Calculated properties

Q: What does PBEsol give for Ga7AlP6Sb2 (Pm)?
A: The average volume per atom is 22.1 A^3/atom.

Task: estimate the PET-OMat-S+D3(BJ) (machine-learned potential) result for GaAl4PAs4 (R3m) (+2% biaxial strain parallel to (0001)).
Answer: average volume per atom 22.9 A^3/atom

Q: What does MACE-MPA-0 (machine-learned potential) give for SrTiO3 (Imma)?
A: The average volume per atom is 12.2 A^3/atom.
Experiment gives SrTiO3 (Pm-3m) a volume of 11.91 Å³/atom (diffraction).

Task: estimate the r2SCAN result for rock-salt TiC (Fm-3m).
Answer: average volume per atom 10.2 A^3/atom
As measured, TiC (Fm-3m) has a volume of 10.13 Å³/atom (diffraction).

Q: What does PBE give for Cs4BaBr6 (R-3c) (+3.6% [11-20] uniaxial strain)?
A: The average volume per atom is 48.4 A^3/atom.

Q: What does MACE-MPA-0 (machine-learned potential) give for RbH2PO4 (P21/m)?
A: The average volume per atom is 14.2 A^3/atom.
Measurements on it find a volume of 13.58 Å³/atom (diffraction).

Q: What does PBE give for hexagonal CuS (+2.4% [0001] uniaxial strain)?
A: The average volume per atom is 17.6 A^3/atom.
In the lab, unstrained CuS (P63/mmc) shows a volume of 16.96 Å³/atom (295 K, diffraction).

Q: What does LDA give for Sn3Si (P3m1)?
A: The average volume per atom is 29.8 A^3/atom.

Task: estimate the PBEsol result for cubic PbZrO3 (Pm-3m) (started as Pm-3m).
Answer: average volume per atom 14.2 A^3/atom
When PbZrO3 (Pbam) is measured, the volume is 14.25 Å³/atom (300 K, diffraction).

Q: What does PBE give for Na2Al2SiAs (P4mm)?
A: The average volume per atom is 21.8 A^3/atom.

Task: estimate the r2SCAN+rVV10 result for ordered Si0.5Ge0.5 (Pmma) (-2.4% biaxial strain parallel to (100)).
Answer: average volume per atom 20.5 A^3/atom

Task: estimate the PBE result for Mn2AlSb (P21) (+1.6% biaxial strain parallel to (100)).
Answer: average volume per atom 15.5 A^3/atom